First-principles data

Crystal  Symmetry  Case  Theory  Computed energy band gap [eV]  experimental value
I  P2/c, #13  -  DFT-LDA  0.6  I (Cmce): band gap 1.3 eV
Ba4SrTe5  R-3m, #166  +3.6% uniaxial deformation along [0001]  MS-PBEl  2.0  -
β-GaSe  -  initial space group P63/mmc  HSE06+D3(BJ)  1.9  band gap 2.0 eV
N4ScTi3  Pm-3m, #221  -  r²SCAN  0.0  -
HgS3Zn2  Imm2, #44  -  MGGAC  2.0  -
SrAlGaSe4  Ama2  on the lattice of BaAlGaSe4  DD-RSH-CAM  4.2  -
Ag2SSe3Y2  Cm, #8  at a pressure of 2 GPa  HSE  2.6  -
Au2O3  Fdd2, #43  -  r²SCAN  1.3  -
AgCuGeHgSe4  I-4, #82  +0.5% (100) biaxial strain  HISS  0.9  -
Ag3Au3Sn2  P-6m2, #187  -  HSE  0.0  -
LiRh2Mg  Fm-3m  -  HSE  0.0  -
Hg2Se4TeZn3  R3m, #160  -  r²SCANh  0.7  -
Cu2HgS2SeSiTe  Cm, #8  -0.5% uniaxial deformation along [100]  TPSSh  1.0  -
Au5Sn2  P4/mmm  -  M06-SX  0.0  -
GaGeKS4  I-4, #82  using the KGaSnS4 cell parameters  HSE  3.7  -
Ag2MgS4Si  P-42m, #111  -  HSE  2.4  -
AgAuZr2  Cmmm, #65  using the Zr2AuZn cell parameters  MS-PBEl  0.0  -
K2LuGaO4  P2/m  on the lattice of K2LuInO4  GGA-PBEsol  1.9  -
Rh3V2  Immm, #71  at a pressure of 12 GPa  HSE  0.0  -
Si2Ta  P4/nmm, #129  -  DFT-LDA  0.0  Si2Ta (P6222): band gap 0 eV (a metal, no gap)
TiNbRu2  Cmcm  -  HSE  0.0  -
Ca8Cu3Ag  P422  -  HSE  0.0  -
La2Zn2Zr3  R3m, #160  -  r²SCAN+SOC  0.0  -
BaHf2O6Sr  Imm2, #44  -  DFT-LDA  3.9  -